DFT results

r2SCAN predicts that cubic SnPtCaLi (F4̄3m) has a calculated Eg of 0.00 eV. HSE06 predicts that hexagonal zinc(II) oxide (P6₃mc) has a calculated Eg of 2.46 eV. Experiment gives ZnO (phase not stated) a band gap of 3.4 eV (Zn-excess phosphor). r2SCAN predicts that cubic Pd₃MgB (Pm3̄m) has a calculated Eg of 0.00 eV. r2SCAN predicts that SrBeSi (P63/mmc) has a calculated Eg of 0.00 eV. PBE gives cubic PtSrBa (F4̄3m) a calculated Eg of 0.00 eV. r2SCAN gives monoclinic PdBaP (P2₁/c) a calculated Eg of 0.21 eV. r2SCAN predicts that WO3 (Fd-3m) has a calculated Eg of 3.01 eV. As measured, WO3 (monoclinic, P21/c) has a band gap of 2.8 eV. DD-r2SCANH with spin-orbit coupling predicts that tungstenite (tungsten disulphide) (P6₃/mmc) has a calculated Eg of 1.52 eV. Experiment gives it a band gap of 1.49 eV (scanning tunnelling spectroscopy).